r2SCAN+D3(BJ)-ATM run on monoclinic Bi3InSe6 (Cm, monoclinic), hafnium substituting for bismuth (Hf_Bi) (site 1 of 3), 1 in 9 (remark: doubtful) finished: net spin moment of the cell = 0.996 μB
PET-MAD-S 1.6 (machine-learned potential) run on Ga5PSb4 (Imm2), (100) surface, 4.2 Å film finished: surface energy = 0.5 J/m2
r2SCAN+D3(BJ) run on tetragonal Ga4AlP4As (I-4m2, tetragonal) (remark: doubtful: it includes the strain energy of another functional's geometry) finished: energy of formation = -0.5 eV/atom
DFT (PBEsol) run on CuPt-ordered InP0.5As0.5, (11-20) face, 6.3 Å film finished: electron affinity = 4.6 eV
DFT (PBEsol) run on tetragonal Li3NbO4 (I4/mmm, tetragonal) finished: volume = 9 Å³/atom; vs experiment: Li3NbO4 (C2/m): volume = 9.39 Å³/atom (20 K, diffraction)
PET-MAD-S 1.6 (machine-learned potential) run on monoclinic CsGaSe2 (C2/c, monoclinic) finished: lowest optical phonon at the zone centre (negative if imaginary) = 29.25 cm⁻¹
DFT-LDA run on ZrAlMoN3 (I4mm) finished: density of states within about 0.2 eV of the Fermi level = 0.438 states/eV per atom
HSE06 hybrid DFT run on orthorhombic Ga7AsSb6 (Imm2, orthorhombic), tin substituting for antimony (Sn_Sb) (site 3 of 3), 1 in 12 finished: computed gap between filled and empty levels = 0.000 eV
DFT (PBEsol) run on monoclinic Ca3Y3AsP2S3 (Cm, monoclinic) (remark: doubtful: the gap is so narrow that the bands may be inverted) finished: hole mass (harmonic mean over directions) = 0.387 m_e
r2SCAN meta-GGA run on tetragonal Nb2PtSi2 (P4/mbm, tetragonal), cobalt substituting for platinum (Co_Pt), 1 in 6 finished: lattice constant a = 6.314 Å, lattice constant c = 3.755 Å, mean distance from the doped site to its 4 nearest neighbours = 2.394 Å, change in volume per atom = -0.983 %
HSE12 run on tetragonal ordered YAs0.2Sb0.8 (I4/mmm, tetragonal), (1 0 0) face, 6.4 Å film (remark: doubtful: it includes the strain energy of another functional's geometry) finished: surface energy = 1.3 J/m2
rev-vdW-DF2 run on tetragonal SrNi4In2 (I4/mcm, tetragonal), aluminum substituting for indium (Al_In), 1 in 8 finished: density of states within about 0.4 eV of the Fermi level = 0.837 states/eV per atom
r2SCAN meta-GGA run on orthorhombic Mg2MnSe3 (Imm2, orthorhombic), (1 0 0) face, 8.4 Å film (remark: not the ground state) finished: largest spin moment on one atom = 4.431 μB
WC run on MgAg3Ga3, (10-11) slab, about 13 Å thick (on the ordered crystal's own axes) finished: work function = 4.3 eV
HSE06 hybrid DFT run on CdHgZn2Se4 (Pm), neutral Se vacancy (next to 2 Cd, 1 Hg and 1 Zn), 32-atom cell finished: computed widest gap near the Fermi level = 1.945 eV, computed gap between filled and empty levels = 1.945 eV
HSE12 run on orthorhombic CeAl (Cmcm, orthorhombic) finished: net moment = 0.5 μB/atom; vs experiment: saturation moment per atom = 0.8 μB (in a saturating field, 2 K, magnetisation at 140 kOe)
rigid-ion Morse (force field) run on orthorhombic TiSnGe2O8 (Immm, orthorhombic) finished: transverse speed of sound in a polycrystal = 4.861 km/s, elastic Debye temperature = 739.8 K
DFT (PBEsol) run on cubic La3CSb (Pm-3m, cubic) finished: computed band gap = 0.0 eV
HSE06 hybrid DFT run on tetragonal ordered W0.75Mo0.25 (P4/mmm, tetragonal) finished: density of states within about 0.4 eV of the Fermi level = 0.347 states/eV per atom
HSE06 hybrid DFT run on Zr8N3O2 (C2/m), (110) surface, 11.0 Å film (remark: doubtful: it includes the strain energy of another functional's geometry) finished: surface energy = 1.9 J/m2
HSE06 hybrid DFT run on orthorhombic NaNpCO5 (Pmn21, orthorhombic), (1 0 0) face, 4.9 Å film finished: computed band gap = 3.6 eV
r2SCAN meta-GGA run on GaAlS3 (R32), Sb substituting for S (site 1 of 2), 1 in 24 finished: substitution energy = 3.3 eV
DFT (PBEsol) run on tetragonal VFe4Ga3 (I4/mmm, tetragonal), neutral gallium-on-iron antisite (Ga_Fe), 32-atom cell finished: mean outward shift of the defect site's first shell of neighbours = 0.101 Å, largest shift of a host atom = 0.116 Å
HSE06 hybrid DFT run on tetragonal Hf2TiGa2 (P4/mbm, tetragonal) finished: density of states within about 0.2 eV of the Fermi level = 0.326 states/eV per atom, spin polarisation near the Fermi level = 22.91 %, largest spin moment on one atom = 1.308 μB